First-principles data

HSEsol predicts that vacancy-ordered double perovskite Cs2SnI6 (+1.5% (001) biaxial strain) has a theoretical smallest direct gap of 0.625 eV.

PBE+D3(BJ) predicts that W2Hf2Se7Te (P3m1, No. 156) has a density of 8.669 g/cm³, a mean distance to the nearest neighbour of 2.622 Å, a lattice constant a of 3.481 Å, a lattice constant c of 25.64 Å and a mean distance from the Hf site to its 6 nearest neighbours of 2.646 Å.

RPBE gives ScBiFe2O6 (R3) (spins ferromagnetic) a largest spin moment on one atom of 3.893 μB.

PBEsol gives Ru2Co2PdSi10 (R3m) a density of states within about 0.4 eV of the Fermi level of 0.365 states/eV per atom.

PBEsol predicts that MnGa6 (Cmcm, No. 63) (in the unit cell of MnAl6) has a density of states within about 0.4 eV of the Fermi level of 0.308 states/eV per atom.

PBE+rVV10L gives bcc Mo (at 10 GPa) a density of states within about 0.2 eV of the Fermi level of 0.616 states/eV per atom and a mean Fermi velocity of 8.148 10⁵ m/s.

PBE gives Suzuki-type Li6MgCl8 (Fm-3m, No. 225) a formation energy of -1.94 eV/atom.

non-SCC DFTB (tight binding) predicts that SiO2 (I4_1/amd, No. 141) has an energy relative to the Fddd structure of 298.5 meV/atom.

PBEsol predicts that TaRu2 (Fd-3m) has a formation energy of -0.04 eV/atom.

PBEsol predicts that B3Al5N8 (Pm) has a volume of 8.7 Å³/atom.

r2SCAN+SOC predicts that Mo2P3F3 (Cmmm, No. 65) has a theoretical band gap of 0.00 eV.

LDA predicts that TaNbZr2Si4 (Pmmm, No. 47) (at 2.5 GPa) has a density of states within about 0.2 eV of the Fermi level of 0.475 states/eV per atom.

PBEsol predicts that CdZnO2 (Pmn2_1, No. 31) (Pm configuration, 50% heteroatomic pairs) has a density of 6.315 g/cm³ and a mean distance to the nearest neighbour of 2.021 Å.

r2SCAN gives Cd3SiS (P3m1, No. 156) a density of states within about 0.2 eV of the Fermi level of 0.394 states/eV per atom.

PBE gives Cs2NaNiF6 (Fm-3m, No. 225) a volume of 17.0 Å³/atom.

PBEsol gives V3BiSb (R-3m) (+1% biaxial strain in the (0001) plane, other dimensions held) a density of states within about 0.2 eV of the Fermi level of 1.115 states/eV per atom, an energy relative to the unstrained cell of 2.803 meV/atom and a mean in-plane stress, positive in tension of 2.544 GPa.

PBE predicts that SiPd (I-4m2) has a density of states within about 0.2 eV of the Fermi level of 0.530 states/eV per atom and a mean Fermi velocity of 6.821 10⁵ m/s.

HSE06 gives Zr3TiO8 (I-42m) (+2% biaxial strain in the (001) plane) a theoretical smallest direct gap of 4.913 eV.

LDA (VWN) predicts that NbMoN2 (Pmm2, No. 25) has a density of states within about 0.2 eV of the Fermi level of 0.388 states/eV per atom and a mean Fermi velocity of 4.598 10⁵ m/s.

PBE predicts that Zn3S2Se (P3m1, No. 156) (+2.4% biaxial (11-20) strain at constant perpendicular cell length) has a hole mass (harmonic mean over directions) of 0.319 m_e, an energy relative to the unstrained cell of 10.59 meV/atom and a mean in-plane stress, positive in tension of 3.339 GPa.

SevenNet-0 (machine-learned potential) predicts that Ta2GeSi3 (Amm2, No. 38) has a lowest optical phonon at the zone centre (negative if imaginary) of 79.09 cm⁻¹.

PET-OMat-S (machine-learned potential) gives Fe5Co2PdNi2 (P4/mmm, No. 123) a volume of 12.0 Å³/atom.

PBE gives AuSbSn2 (P-3m1, No. 164) a density of states within about 0.2 eV of the Fermi level of 0.476 states/eV per atom.

PBEsol gives NbMoWTiO8 (Pm, No. 6) a formation energy of -2.41 eV/atom.

PBE predicts that Ba2Pd7Hg3O14 (C2/m, No. 12) (-1.2% strain applied along the [001] axis) has a volume of 14.6 Å³/atom. Measurements on unstrained Ba2Pd7Hg3O14 (C2/m) find a volume of 13.79 Å³/atom (diffraction).

MACE-MPA-0 (machine-learned potential) gives PbLa3As3S (P-6m2) (remark: without LO-TO splitting) a highest zone-center phonon frequency of 263 cm-1.

PBEsol predicts that IrCoNi2Si4 (Pm, No. 6) has a formation energy of -0.63 eV/atom.

LDA predicts that MoSSe (P3m1) (remark: doubtful: it includes the strain energy of another functional's geometry) has an energy relative to the P-6m2 order with 35% unlike pairs of -2.277 meV/atom.

PBE predicts that rock-salt NaCl (Fm-3m) (+2% uniaxial strain along [001], other dimensions held) has a theoretical band gap of 5.11 eV. As measured, unstrained NaCl (Fm-3m) has a band gap of 9.1 eV.

PBEsol gives BaCaNb2O6 (Amm2, No. 38) a density of states within about 0.2 eV of the Fermi level of 0.255 states/eV per atom.

LDA+SOC gives SiGe (I-4m2) (at 2 GPa) (remark: doubtful: it includes the strain energy of another functional's geometry) an enthalpy relative to the wurtzite structure of 151.9 meV/atom.

GFN1-xTB (tight binding) predicts that Sn3Si (P3m1, No. 156) has a volume of 30.9 Å³/atom.